At the MACE-MPA-0 (machine-learned potential) level, D022 HfAl₃ shows a cell volume per atom of 16.9 Å³/atom.

At the DFT-PBE level, cubic perovskite LaGaO₃ shows a cell volume per atom of 12.0 Å³/atom. When LaGaO3 (Pnma) is measured, the volume is 11.78 Å³/atom (diffraction).

According to LAK, cubic perovskite SrZrO₃ (at 5 gigapascals) has a cell volume per atom of 14.2 Å³/atom. In experiments on SrZrO3 (Pnma) at ambient pressure, the volume is 13.79 Å³/atom (diffraction).

According to optB88-vdW, HfTe2 (space group P-3m1) has a cell volume per atom of 31.7 Å³/atom.

According to PET-OMat-S (machine-learned potential), Li₂MgMnPd₄ intermetallic (space group R-3m) (-2.4% (0001) biaxial strain) has a cell volume per atom of 14.1 Å³/atom.

According to DFT-PBEsol, the hafnium tungsten oxide HfWO₅ (space group Pm) has a cell volume per atom of 13.6 Å³/atom.

According to DFT-PBEsol, the barium zirconium titanium oxide Ba₂ZrTiO₆ (space group P4/mmm) has a cell volume per atom of 13.6 Å³/atom.

According to DFT-PBEsol, CoNi3Si4 (space group Pmc21) (+0.8% biaxial strain in the (001) plane) has a cell volume per atom of 11.9 Å³/atom.

According to PET-OMat-S (machine-learned potential), the manganese cobalt nitride Mn₂Co₂N (space group P4/mmm) (-1% (110) biaxial strain) has a cell volume per atom of 10.5 Å³/atom.

At the DFT-r2SCAN level, the scandium titanium nitride ScTiN₂ (space group P4/mmm) shows a cell volume per atom of 10.3 Å³/atom.

At the DFT-r2SCAN level, FeNi2Ge (space group P4/mmm) (-1% biaxial strain in the (001) plane) (remark: not the ground state; doubtful) shows a cell volume per atom of 11.4 Å³/atom.

According to r²SCAN+rVV10, the cadmium lead selenide CdPbSe₂ (space group P4mm) has a cell volume per atom of 27.7 Å³/atom.

According to DFT-PBE, CdZnGeO₄ (space group Pmma) has a cell volume per atom of 12.2 Å³/atom.

According to DFT-PBE, the sodium tin lead iodide Na₂SnPbI₆ (space group P4/m) has a cell volume per atom of 45.9 Å³/atom.

According to SevenNet-l3i5 (machine-learned potential), gamma TiAl has a cell volume per atom of 16.2 Å³/atom.

At the MACE-MPA-0+D3(BJ) (machine-learned potential) level, alpha-CuInSe₂ shows a cell volume per atom of 24.4 Å³/atom. Measurements on it find a volume of 24.26 Å³/atom (diffraction).

According to GFN1-xTB (tight binding), SnSi5 (space group I-4m2) (-2.4% uniaxial strain along [100]) has a cell volume per atom of 23.1 Å³/atom.

At the optB86b-vdW level, the lead tin selenide PbSn₄Se₅ (space group I4/mmm) shows a cell volume per atom of 27.5 Å³/atom.

According to DFT-PBEsol, Mo₂HfCN₂ (space group I4/mmm) has a cell volume per atom of 10.6 Å³/atom.

At the PET-MAD-S 1.6 (machine-learned potential) level, Sn₂GeC (space group P3m1) shows a cell volume per atom of 21.8 Å³/atom.

According to DFT-PBEsol, MnVAs₂Br₂ (space group Pm) (at 0.5 gigapascals) has a cell volume per atom of 19.9 Å³/atom.

At the PET-OMAD-S (machine-learned potential) level, anatase TiO₂ (space group I4₁/amd) (at 12 gigapascals) shows a cell volume per atom of 10.6 Å³/atom. Experiment gives TiO2 (I41/amd) at ambient pressure a volume of 11.35 Å³/atom (298 K, diffraction).

At the DFT-PBEsol level, Pd₂SiGe (space group P2₁) (uniaxially strained by -2% along [010]) (remark: doubtful: it relaxed to a cell whose proportions differ from the given one's by over 8%) shows a cell volume per atom of 14.9 Å³/atom.

According to PBE+D3(BJ), Al2Ga6Te3Se3S2 (space group Pm) (at 3 GPa) has a cell volume per atom of 23.9 Å³/atom.

At the DFT-PBEsol level, Mn3Fe3Pb2 (space group P-6m2) shows a cell volume per atom of 14.1 Å³/atom.

At the PBE+U level, the sodium cobalt gallium oxide NaCo₂Ga₃O₈ (space group Pmna) shows a cell volume per atom of 10.8 Å³/atom.

At the MEAM (force field) level, Fe3CoNi (space group R3m) (at 1.5 GPa) shows a cell volume per atom of 11.4 Å³/atom.

At the PET-OMat-S (machine-learned potential) level, orthorhombic MnNiGe (space group Pnma) (+2.4% uniaxial strain along [010]) shows a cell volume per atom of 13.1 Å³/atom.

At the MACE-MPA-0 (machine-learned potential) level, CsCl-type LiHg shows a cell volume per atom of 18.5 Å³/atom. Measurements on LiHg (Pm-3m) find a volume of 17.76 Å³/atom (diffraction).

According to PW91, NbMo intermetallic (space group R-3m) has a cell volume per atom of 17.5 Å³/atom.

According to MACE-MPA-0+D3(BJ) (machine-learned potential), the scandium indium aluminum oxide ScIn₂AlO₆ (space group R3) (+1.2% (0001) biaxial strain) has a cell volume per atom of 11.6 Å³/atom.

At the GFN1-xTB (tight binding) level, Ga₂PAs (space group R3m) shows a cell volume per atom of 23.2 Å³/atom.